With PBEsol, we obtain for InAlSb2 (P-4m2) (-0.5% uniaxial strain along [100]) a lowest optical phonon at the zone centre (negative if imaginary) of 46.45 cm⁻¹.
With rev-vdW-DF2, we obtain for CdSnO2 (P4mm) a lowest optical phonon at the zone centre (negative if imaginary) of 111.5 cm⁻¹.
With MEAM (force field), we obtain for Ti5Co11 (P4mm) a lowest optical phonon at the zone centre (negative if imaginary) of 82.23 cm⁻¹.
With r2SCAN, we obtain for WSiC2 (P3m1) a lowest optical phonon at the zone centre (negative if imaginary) of 63.60 cm⁻¹.
Calculations on ordered SnBr0.5I1.5 (P3m1) with SevenNet-l3i5+D3(BJ) (machine-learned potential) yield a lowest optical phonon at the zone centre (negative if imaginary) of 13.55 cm⁻¹.
Calculations on ordered Cd0.5Zn0.5Te (P-4m2) with PBEsol yield a lowest optical phonon at the zone centre (negative if imaginary) of 42.19 cm⁻¹.
Calculations on TiRuIrAl (P4mm) (at 3 GPa) with PET-OMat-S+D3(BJ) (machine-learned potential) yield a lowest optical phonon at the zone centre (negative if imaginary) of 150.4 cm⁻¹.
With LDA, we obtain for full-Heusler TiFe2Sn (-1.5% biaxial strain in the (001) plane) a lowest optical phonon at the zone centre (negative if imaginary) of 232.3 cm⁻¹.
With PBE, we obtain for Ni2FeMo (P4/mmm) a lowest optical phonon at the zone centre (negative if imaginary) of 136.3 cm⁻¹.
Calculations on wurtzite InAs (P63mc) with PBE+D3(BJ) yield a lowest optical phonon at the zone centre (negative if imaginary) of 36.00 cm⁻¹.
Calculations on MgZnO2 (P3m1) (-4.5% biaxial strain in the (0001) plane) with PBEsol yield a lowest optical phonon at the zone centre (negative if imaginary) of 101.4 cm⁻¹ and a mean electronic relative permittivity of 3.757.
Calculations on Pb7S4Se3 (R-3m) with PET-OMat-S (machine-learned potential) yield a lowest optical phonon at the zone centre (negative if imaginary) of 20.67 cm⁻¹.
With PBEsol, we obtain for CuInSn2P4 (I-4) a lowest optical phonon at the zone centre (negative if imaginary) of 73.22 cm⁻¹.
With PBEsol, we obtain for α-quartz-type CO2 (at 7.5 GPa) a lowest optical phonon at the zone centre (negative if imaginary) of 209.8 cm⁻¹ and a mean electronic relative permittivity of 3.498.
With PET-OMat-S (machine-learned potential), we obtain for ZrMoMn2Ru4 (R-3m) a lowest optical phonon at the zone centre (negative if imaginary) of 96.49 cm⁻¹.
With MACE-MPA-0 (machine-learned potential), we obtain for Mg2CdZnO4 (Pm) a lowest optical phonon at the zone centre (negative if imaginary) of 72.32 cm⁻¹.
With PBE, we obtain for beta-Si3N4 (started as P63) a lowest optical phonon at the zone centre (negative if imaginary) of 176.4 cm⁻¹ and a mean electronic relative permittivity of 4.281. Experimentally, it has an electronic permittivity of 4.
With AM05, we obtain for ZnSiN2 (R3m) a lowest optical phonon at the zone centre (negative if imaginary) of 158.5 cm⁻¹.
With PBEsol, we obtain for SnSi2Ge3 (Imm2) (+1% uniaxial strain along [001]) a lowest optical phonon at the zone centre (negative if imaginary) of 61.61 cm⁻¹.
With LDA, we obtain for ScSbSe2Te (R3m) a lowest optical phonon at the zone centre (negative if imaginary) of 53.01 cm⁻¹.
Calculations on ordered W0.5Mo0.5O2 (P-6m2) (-3% biaxial strain in the (0001) plane, other dimensions held) with PET-OMat-S+D3(BJ) (machine-learned potential) yield a lowest optical phonon at the zone centre (negative if imaginary) of 26.99 cm⁻¹.
Calculations on zinc-blende ZnSe (F-43m) (+3% biaxial strain in the (001) plane) with PBE yield a lowest optical phonon at the zone centre (negative if imaginary) of 200.3 cm⁻¹.
With LDA, we obtain for SrAu5 (P6/mmm) a lowest optical phonon at the zone centre (negative if imaginary) of 42.24 cm⁻¹.
Calculations on Ni3Al4 (Cm) with MEAM (force field) (remark: doubtful: it relaxed to a cell whose proportions differ from the given one's by over 8%) yield a lowest optical phonon at the zone centre (negative if imaginary) of 107.3 cm⁻¹.
Calculations on a sheet of Mg2H2O3 with LDA (remark: doubtful) yield a lowest optical phonon at the zone centre (negative if imaginary) of 151.4 cm⁻¹.
With PET-OMat-S (machine-learned potential), we obtain for GaFe3O6 (R3) a lowest optical phonon at the zone centre (negative if imaginary) of 156.0 cm⁻¹.
Calculations on ordered ZnSe0.5Te0.5 (P3m1) (at 6 GPa) with Stillinger-Weber (force field) yield a lowest optical phonon at the zone centre (negative if imaginary) of 77.14 cm⁻¹.
Calculations on wurtzite BN (-1.5% biaxial strain in the (0001) plane) with PBE yield a lowest optical phonon at the zone centre (negative if imaginary) of 474.9 cm⁻¹.
With PBEsol, we obtain for Y2ScInN4 (Cm) (+1% biaxial strain in the (001) plane) a lowest optical phonon at the zone centre (negative if imaginary) of 98.77 cm⁻¹.
Calculations on diamond (C) (+1% biaxial strain in the (110) plane) with GFN1-xTB (tight binding) yield a lowest optical phonon at the zone centre (negative if imaginary) of 1285 cm⁻¹.
With PBE, we obtain for a nanosheet of VSSe (+0.5% biaxial strain in its plane) a lowest optical phonon at the zone centre (negative if imaginary) of 151.0 cm⁻¹.
Calculations on GeHf5N8 (Pm) with PET-OMAD-S+D3(BJ) (machine-learned potential) yield a lowest optical phonon at the zone centre (negative if imaginary) of 70.36 cm⁻¹.